First-principles data

GaAl4AsSb4 (Imm2), 2 GPa / HSE06 hybrid DFT / computed energy band gap: 1.40 eV
InGaBi2 (P3m1) / r2SCAN meta-GGA / cell volume per atom: 35.3 Å³/atom
Cd3HgZn4S8 (R3m) / PET-OMat-S (machine-learned potential) / G_VRH: 23.42 GPa / modulus of elasticity (Hill average): 61.94 GPa / elastic tensor component C11: 91.59 GPa / elastic tensor component C12: 39.95 GPa / elastic tensor component C13: 37.62 GPa / elastic tensor component C33: 111.1 GPa
Ni2BC (P-1) / r2SCAN meta-GGA / cell volume per atom: 8.4 Å³/atom
Al5GaP5As (Pmm2) / DFT (PBEsol) / orientationally averaged effective hole mass (harmonic average): 0.328 m_0
GdVO4 (gadolinium vanadate) (I4_1/amd) / r2SCAN meta-GGA / maximum local spin moment: 6.751 μB
C5P4 (R3c) / HSE06+D3(BJ) / enthalpy of formation: 1.28 eV per atom
Zr2InN MAX phase, under +4.5% shear between [0001] and [1-100] / DFT (PBEsol) / N(E) within ~0.2 eV of E_F: 0.411 states/eV per atom / energy relative to the unstrained structure: 9.992 meV per atom / tangential stress: 4.134 GPa
Mg4CuPdGe2 (P-6m2), [1-100] axis strained uniaxially by +1% / DFT (PBEsol) / N(E) within ~0.2 eV of E_F: 0.354 states/eV per atom / energy relative to the unstrained structure: 0.273 meV per atom / axial stress under uniaxial loading (tensile positive): 0.564 GPa
Be3Zn4S5Se2 (R3m), under +4.5% shear between [1-100] and [0001] / HSE06 hybrid DFT / average nearest-neighbor distance ⟨d_NN⟩: 2.227 Å / minimum first-shell distance around Be: 2.085 Å / d_max from Be to its first coordination shell: 2.280 Å
Ga3AlTeSe3 (P3m1), at 2 GPa / HSE06+D3 / computed energy band gap: 1.30 eV
Zn3Hg4STe6 (R3m) / PET-OMAD-S (machine-learned potential) (remark: without LO-TO splitting) / highest phonon wavenumber at q = 0 (without LO–TO splitting): 256 cm⁻¹
BaLaAgSe3 (P2_1/m) / HSE06 hybrid DFT / computed energy band gap: 1.93 eV
Be2Ag4SiGeSe8 (Amm2) / LAK / CBM effective mass: 0.21 m_0
Sn3S5Te (P31m) / r²SCAN+D3(BJ) / ρ_calc: 4.777 g/cm³ / average nearest-neighbor distance ⟨d_NN⟩: 2.594 Å / a-axis length: 6.467 Å / length of lattice vector c: 6.180 Å / mean Sn-site bond distance (CN = 6): 2.634 Å
BaCu2SnS4 (CBTS) (I222) / DFT (PBEsol) / computed energy band gap: 0.73 eV; vs experiment: BaCu2SnS4 (trigonal, P31): band gap = 1.96 eV
CH3Cl3Sn (Pnma), at 2 GPa / r²SCAN+D3(BJ) / computed energy band gap: 4.11 eV
LaNi2Ge (Cmcm), (001) plane strained biaxially by -0.8% / HSE06 hybrid DFT / N(E) within ~0.2 eV of E_F: 0.569 states/eV per atom
SnMg2F6 (P-62m), +1% uniaxial strain along [0001], other dimensions held / GLLB-SC / computed direct band gap: 6.905 eV
MgCrCo2B4 (Pmmm) / rVV10 / cell volume per atom: 9.1 Å³/atom
CdPb4S4Se (R3m) / mBEEF (remark: doubtful: it includes the strain energy of another functional's geometry) / enthalpy of formation: -0.54 eV per atom
GdCuSi (P63/mmc), -4.5% biaxial strain in the (10-10) plane, other dimensions held / r2SCAN meta-GGA / N(E) within ~0.2 eV of E_F: 0.302 states/eV per atom / spin polarization ratio near the Fermi energy: 57.43 % / maximum local spin moment: 6.823 μB
C22H10Cl4N2 (P-1), 3 GPa / HSE06+D3 / cell volume per atom: 10.6 Å³/atom; vs experiment: C22H10Cl4N2 (P-1) at ambient pressure: volume = 12.57 Å³/atom (174 K, diffraction)
TaNb3Fe8 (R3m), moments aligned ferromagnetically / rVV10 / magnetization M: 0.77 μB per atom